trigonal InAl5As4P2 in P3m1 / SOGGA11-X / computed smallest direct gap 4.171 eV
Ca3PBrI2 in Pm / HISS+SOC / computed smallest direct gap 3.333 eV
cubic CaBeSi in F-43m / HSE12s / computed smallest direct gap 1.874 eV / hole mass (harmonic mean over directions) 0.426 m_e
orthorhombic SnHfSi2O8 in Cmm2, constrained to the SnGeSi2O8 lattice / hybrid DFT (HSE06) / computed smallest direct gap 5.317 eV
cubic GeO in P2_13 / DSH / computed smallest direct gap 3.815 eV
Sc4In3N7 in R-3m / hybrid DFT (HSE06) / computed smallest direct gap 2.029 eV / hole mass (harmonic mean over directions) 0.409 m_e
rhombohedral ZrOHI in R-3m, constrained to the ThOHI lattice / HSE06+D3(BJ) / computed smallest direct gap 3.445 eV
tetragonal CdMgZn2Te4 in I-4 / evGW0@PBEsol / computed smallest direct gap 2.332 eV
monoclinic WAlO4 in C2/m, biaxially strained by +2% in the (001) plane / DFT (r2SCAN) / computed smallest direct gap 1.439 eV
orthorhombic SrCaHf2O6 in Imm2 / hybrid DFT (HSE06) / computed smallest direct gap 5.760 eV
tetragonal Be2CuInTe4 in I-42m, constrained to the Be2CuGaTe4 lattice / hybrid DFT (HSE06) / computed smallest direct gap 2.172 eV
rhombohedral AcGaF6 in R-3m, pressurized to 12 GPa / r2SCAN50 / computed smallest direct gap 13.45 eV
trigonal B3PAsSb in P3m1 / LAK / computed smallest direct gap 1.843 eV
Mg2NH in R-3m / DFT (r2SCAN) / computed smallest direct gap 2.345 eV
orthorhombic In3P2As in Imm2 / HISS / computed smallest direct gap 1.343 eV
rhombohedral Cs2RbRhF6 in R-3, [11-20]–[0001] shear strain: +0.75% / optB86b-vdW / computed smallest direct gap 2.216 eV
cubic CO in P2_13 / HISS / computed smallest direct gap 8.888 eV
SbI3Br2Cl6 in P-1, at 6 GPa / rVV10 / computed smallest direct gap 0.440 eV
monoclinic ZnCdGa4O8 in C2/m, [001]–[010] shear strain: +1.2% / evGW0@r2SCAN / computed smallest direct gap 2.982 eV
tetragonal PbSnAs2 in I-42d / DFT (r2SCAN) (remark: doubtful: it relaxed to a cell whose proportions differ from the given one's by over 8%) / computed smallest direct gap 0.315 eV
orthorhombic CaSn2Se3 in Immm, [001]–[010] shear strain: +1.5% / hybrid DFT (HSE06) (remark: doubtful: the cell may not be fully relaxed) / computed smallest direct gap 1.002 eV / energy relative to the unstrained cell 0.286 meV/atom / shear stress 0.275 GPa
rhombohedral InAl3Sb2As2 in R3m / hybrid DFT (HSE06) / computed smallest direct gap 0.917 eV / hole mass (harmonic mean over directions) 0.182 m_e
BeZnSeTe in Pmm2, +1.2% uniaxial strain along [001] / hybrid DFT (HSE06) / computed smallest direct gap 2.314 eV
hexagonal CaZnOS in P6_3mc / DFT (LDA) / computed smallest direct gap 3.039 eV; vs observed: optical gap 4.5 eV (the peak of the host exciton's band, not its onset, at 10 K, by luminescence excitation spectroscopy, on a powder)